DFT results

MgZnNF (P-6m2, No. 187), -2% biaxial strain in the (0001) plane by GGA-PBEsol → lowest zone-center optical phonon frequency (negative if imaginary) 135.1 cm^-1
MnCo (P-6m2, No. 187) by MEAM (force field) → volume per atom 11.5 A^3/atom
MgZn6O7 (R3m, No. 160), +2% biaxial strain in the (0001) plane by GGA-PBEsol → cell length a 3.291 Å, c-axis length 54.26 Å, calculated density 5.173 g/cm^3, mean nearest-neighbor separation 1.983 Å, shortest center-to-vertex distance in the Mg coordination polyhedron 1.985 Å, longest Mg–X distance (X = first-shell neighbor) 1.985 Å
Cs2Cd2Cl3Br3 (P-6m2, No. 187), +1% biaxial strain in the (10-10) plane by GGA-PBE → volume per atom 35.6 A^3/atom
orthorhombic tungsten monophosphide by GGA-PBEsol → ΔH_f -0.47 eV atom⁻¹
CoTi2 (Fm-3m, No. 225) by optB88-vdW → calculated band gap E_g 0.00 eV; vs experiment: CoTi2 (Fd-3m): band gap = 0 eV (a metal, no gap)
NaCl-type copper monoiodide by r²SCAN+D3(BJ) → volume per atom 22.7 A^3/atom; vs experiment: CuI (F-43m): volume = 27.74 Å³/atom (diffraction)
nickeline (NiAs) (P63/mmc), -0.8% biaxial strain in the (0001) plane by GGA-PBE → cell length a 3.618 Å, c-axis length 5.085 Å, calculated density 7.697 g/cm^3, mean nearest-neighbor separation 2.445 Å, shortest center-to-vertex distance in the Ni coordination polyhedron 2.445 Å, longest Ni–X distance (X = first-shell neighbor) 2.543 Å; vs experiment: unstrained NiAs (NiAs type, P63/mmc): a = 3.6, c = 5 Å; unstrained NiAs (P63/mmc): density = 7.78 g/cm³
Pb2SeTe (P4/mmm, No. 123), P2/m order with 67% unlike pairs by PET-MAD-S 1.6 (machine-learned potential) → energy relative to the ordered R-3m structure 27.83 meV/atom
InGa3Se2S2 (P3m1, No. 156), +2.4% biaxial strain in the (0001) plane by PBE+D3(BJ) → strain perpendicular to the (0001) plane -1.435 %
TiCo4Ni3Si4 (Pm, No. 6) by GGA-PBEsol → cell length a 4.996 Å, lattice constant b 3.640 Å, c-axis length 7.251 Å, calculated density 7.231 g/cm^3, mean nearest-neighbor separation 2.307 Å, angle between the a and c axes of the conventional cell 95.00 °
In7AlN6Sb2 (Pm, No. 6) by BLYP → ΔH_f -0.01 eV atom⁻¹
CdZnSSe (P3m1, No. 156) by HSE06@PBE → calculated smallest direct gap 1.546 eV; vs experiment: Cd0.5Zn0.5S0.5Se0.5 (wurtzite, P63mc): band gap = 2.43 eV (film, 300 K, optical transmission)
LuAl3O6 (R3, No. 146) by GGA-PBEsol (remark: doubtful) → directional harmonic mean hole mass ⟨1/m_h*⟩⁻¹ 2.181 mₑ
SnGeBi4S8, sheet by HSE → IP 6.13 eV
ErCoAgB2 (I-4m2, No. 119) by GGA-PBEsol → D(E) averaged from about 0.2 eV below to about 0.2 eV above E_F 2.202 states/eV per atom, spin polarization near E_F -65.18 %, largest local magnetic moment (spin contribution) 2.605 μ_B
TiTa2NbO8 (Immm) by r²SCAN → D(E) averaged from about 0.4 eV below to about 0.4 eV above E_F 0.500 states/eV per atom
Pt4SiGe3 (Pm, No. 6) by r²SCAN → volume per atom 16.1 A^3/atom
V4Ni4SnSi3 (P-43m, No. 215) by PET-OMat-S (machine-learned potential) → ΔH_f -0.26 eV atom⁻¹
MgZnI4 (P2/m, No. 10) by PBE+D3(BJ) → total (electronic + ionic) dielectric constant 11.8
ZnCl2 (R-3m) by PBE+D3(BJ) → elastic stiffness constant C33 25.50 GPa, elastic stiffness constant C44 5.18 GPa, Poisson's ratio ν_H in the Hill approximation 0.295
SrHfZn2 (P4/mmm, No. 123), -1% uniaxial strain along [001] by GGA-PBE → ⟨ε_⊥⟩ 0.376 %
B2 MnZn (Pm-3m, No. 221), -0.8% biaxial strain in the (001) plane by r²SCAN → magnetic moment per atom 0.00 μB/atom
TiTaN2 (P4/mmm, No. 123) by r²SCAN (remark: doubtful: it includes the strain energy of another functional's geometry) → ΔH_f -1.51 eV atom⁻¹